Computed values

BeCdNCl (No. 156), at 10 GPa by DFT-PBEsol -> volume 14.9 Å³/atom
PbCdI4 (R-3m) by PBE+rVV10L -> volume 39.8 Å³/atom
O1-CoO2 (No. 164) by LDA+U -> volume 9.5 Å³/atom; vs expt.: CoO2 (Cm): volume = 10.12 Å³/atom (diffraction)
B2 NiAl (No. 221), +1.5% biaxial strain parallel to (001) by DFT-PBEsol -> volume 11.8 Å³/atom; vs expt.: unstrained NiAl (Pm-3m): volume = 11.96 Å³/atom (diffraction)
SnTiC2 (R-3m), at 1.5 GPa by DFT-PBE -> volume 12.0 Å³/atom
Ti3CN2 (No. 69) by GFN1-xTB (tight binding) -> volume 9.4 Å³/atom
β-Co by EAM (force field) -> volume 11.3 Å³/atom; vs expt.: volume = 11.13 Å³/atom (291 K, diffraction)
KNbO3 (No. 99) by DFT-PBE -> volume 13.4 Å³/atom; vs expt.: volume = 12.98 Å³/atom (diffraction)
3C-SiC (F-43m), -2% biaxial strain in the (111) plane by DFT-PBE -> volume 10.1 Å³/atom; vs expt.: unstrained SiC (F-43m): volume = 10.35 Å³/atom (diffraction)
Sr2HfRuO6 (P4/mbm), +1% biaxial strain in the (001) plane by PET-MAD-S 1.6 (machine-learned potential) -> volume 13.0 Å³/atom
GeSi3O8 (No. 156) by AM05 -> volume 18.4 Å³/atom
tetragonal BaTiO3 (P4mm) by DFT-PBEsol -> volume 12.7 Å³/atom; vs expt.: volume = 12.86 Å³/atom (diffraction)
RuO2 (No. 141) by r²SCAN+rVV10 -> volume 11.9 Å³/atom; vs expt.: RuO2 (P42/mnm): volume = 10.46 Å³/atom (diffraction)
Li4PtPdF12 (No. 166) by PET-MAD-S 1.6 (machine-learned potential) -> volume 13.1 Å³/atom
Nb3Co3SnGeSi2 (Pm), +1% uniaxial strain along [100] by DFT-PBEsol -> volume 15.2 Å³/atom
perovskite MgCNi3 by DFT-PBE -> volume 11.1 Å³/atom